Computed values

PET-MAD-S 1.6 (machine-learned potential) predicts that HfZrTi2Si2 (space group Cm) has a V/N of 17.4 Å³ per atom.
GGA-PBEsol predicts that Heusler ScCu2In has a V/N of 15.8 Å³ per atom. Experiment gives it a volume of 16.09 Å³/atom (diffraction).
HSE gives triclinic CsYIn2Br3Cl3 (space group P1, triclinic) a V/N of 40.1 Å³ per atom.
HSE06+D3(BJ) gives trigonal Hf3PtSe8 (space group P-3m1, trigonal) a V/N of 22.7 Å³ per atom.